Simulation summary

HSE06 predicts that a neutral Cd_Pb center in CdCl2OPb (P21/c) (40-atom cell) has a calculated largest eigenvalue gap in the neighborhood of the Fermi level of 3.973 eV and a calculated energy gap between occupied and unoccupied states of 3.973 eV.
PBEsol gives BaIrRh2In4 (R-3m) a D(E) averaged from about 0.2 eV below to about 0.2 eV above E_F of 0.522 states/eV per atom, a VRH shear modulus G of 41.76 GPa, an aggregate Young's modulus Y (VRH) of 106.1 GPa, an elastic stiffness c11 of 178.2 GPa, an elastic stiffness c12 of 68.61 GPa and an elastic stiffness c13 of 40.64 GPa.
vdW-DF-C09 gives intermetallic Sr2IrPt3Al4 (P-4m2) a D(E) averaged from about 0.4 eV below to about 0.4 eV above E_F of 0.474 states/eV per atom.
PBEsol predicts that Ta2WC3 (tantalum tungsten carbide) (I4/mmm) has an E_f of -0.39 eV/atom.
BEEF-vdW gives a neutral V_In center (site 1 of 5) in As3GaIn5Sb3 (Cm) (36-atom cell, from the pure elements) (remark: doubtful: it includes the strain energy of another functional's geometry) a formation enthalpy of 1.48 eV.
HSE06 predicts that the (10-10) surface of intermetallic Ta4Nb5 (P-3m1) (4.0 Å film) (remark: doubtful: it includes the strain energy of another functional's geometry) has a surface energy γ of 2.66 J/m^2.
PBEsol predicts that LaNiAuSn2 (Cmme) has a D(E) averaged from about 0.4 eV below to about 0.4 eV above E_F of 0.422 states/eV per atom.
HSEsol predicts that the (101) surface of intermetallic RhCu4Zn5 (P4/mmm) (8.7 Å film) (remark: doubtful: it includes the strain energy of another functional's geometry) has a surface energy γ of 1.79 J/m^2.
PBEsol gives a neutral Fe vacancy in Nb2FeB2 (P4/mbm) (30-atom cell) a mean outward relaxation of the nearest neighbours around the defect of 0.077 Å and a largest atomic shift in the host crystal of 0.079 Å.
PBEsol predicts that intermetallic Pt8Cu (I4/mmm) has a volume of 14.6 Å³/atom.
PBEsol predicts that intermetallic NbRu2Pt (P4/mmm) has a D(E) averaged from about 0.4 eV below to about 0.4 eV above E_F of 0.772 states/eV per atom.
PET-OMat-S (machine-learned potential) predicts that Lu3ScC3 (lutetium scandium carbide) (Cc) has a VRH shear modulus G of 37.26 GPa, an aggregate Young's modulus Y (VRH) of 99.36 GPa, a Γ-point frequency of the computational cell's topmost phonon branch of 567.5 cm⁻¹, an alloy formation enthalpy from the I-43d parent compounds Sc4C3 and Lu4C3 of 7.873 meV per atom, a ν_VRH of 0.334 and a polycrystalline longitudinal sound velocity of 4.008 km/s.
r2SCAN predicts that HfZrCN (P4mm) has a D(E) averaged from about 0.4 eV below to about 0.4 eV above E_F of 0.227 states/eV per atom.
HISS gives the (010) surface of ScInAl2N4 (scandium indium aluminum nitride) (C2/m) (7.6 Å film) (remark: doubtful: it includes the strain energy of another functional's geometry) a surface energy γ of 2.75 J/m^2.
PBEsol predicts that intermetallic Sr2Zn3 (Cmce) has an E_f of -0.17 eV/atom.
HSE06 gives the (101) surface of La5In3 (I4/mcm) (11.0 Å film) an electron work function of 3.14 eV.
PBEsol gives C4N3Na4P (Fmm2) a CBM effective mass of 1.56 m₀.
LDA gives a neutral Ti_Al center (next to 3 Al, 2 Mo and 7 Ti) in intermetallic Ti4MoAl3 (Cm) (32-atom cell, from the pure elements) (remark: doubtful: it includes the strain energy of another functional's geometry) a formation enthalpy of 0.67 eV.
r2SCAN predicts that ZrTiGe (zirconium titanium germanide) (I4/mmm) has a D_calc of 6.471 g/cm^3, an average nearest-neighbor distance of 2.738 Å and an average distance from Zr to its 5 nearest neighbors of 2.803 Å.
HSE06 gives a neutral V_In center in intermetallic MgSc2Au4In (R-3m) (32-atom cell) a D(E) averaged from about 0.4 eV below to about 0.4 eV above E_F of 0.408 states/eV per atom.
PBEsol predicts that a neutral Sb vacancy in Ba2Mg2Sb2O (P63/mmc) (42-atom cell) (remark: doubtful) has a M_tot per cell of 0.334 μB and a maximum local spin moment of 0.008 μB.
MACE-MPA-0 (machine-learned potential) gives a Fe_Ge center in A15 GeMo3 (1 in 8) an energy of substitution of 1.02 eV.
LDA predicts that the (10-10) surface of intermetallic MgRh3In2 (P-3m1) (15.5 Å film) has an electron work function of 4.45 eV.
HSE06 gives the (010) surface of SrYCuS3 (strontium yttrium copper sulfide) (P21/m) (3.9 Å film) a surface energy γ of 0.62 J/m^2.
SevenNet-l3i5 (machine-learned potential) predicts that O4RhSb (P21/c) (remark: without LO-TO splitting) has a highest-frequency Γ mode without LO–TO splitting of 680 cm⁻¹.
optB86b-vdW predicts that Ga3In4SeTe6 (P-1) (remark: doubtful: it includes the strain energy of another functional's geometry) has an E_f of -0.28 eV/atom.
LDA predicts that Ba2MgO6Se (Fm-3m) has a signed birefringence (n_ε − n_ω) of 0.000.
LDA+SOC gives VSe2 (vanadium selenide) (R3m) a D(E) averaged from about 0.2 eV below to about 0.2 eV above E_F of 0.719 states/eV per atom, a maximum local spin moment of 0.665 μB and a highest atom-resolved orbital moment m_L in absolute value of 0.006 μB.
r2SCAN predicts that In2PSb (P1) has a lattice parameter a of 6.215 Å, a unit cell dimension b of 7.599 Å and a c of 8.826 Å.
r2SCAN predicts that the (110) surface of intermetallic MnCoPtGa (F-43m) (8.4 Å film) (remark: doubtful: it includes the strain energy of another functional's geometry) has a surface energy γ of 1.80 J/m^2.
PBEsol predicts that the (010) surface of Sr3InAlSi2 (strontium indium aluminum silicide) (Imm2) (9.5 Å film) has a D(E) averaged from about 0.2 eV below to about 0.2 eV above E_F of 0.572 states/eV per atom.
r2SCAN predicts that GdScO3 (gadolinium scandium oxide) (Pnma) has a VRH shear modulus G of 88.54 GPa, an aggregate Young's modulus Y (VRH) of 227.7 GPa, a maximum local spin moment of 6.917 μB, a ν_VRH of 0.286, a polycrystalline longitudinal sound velocity of 6.669 km/s and an isotropic aggregate V_S of 3.651 km/s. As measured, it has a longitudinal speed of sound of 6.57 km/s (averaged as for a polycrystal, from the elastic constants) and a transverse speed of sound of 3.55 km/s (averaged as for a polycrystal, from the elastic constants).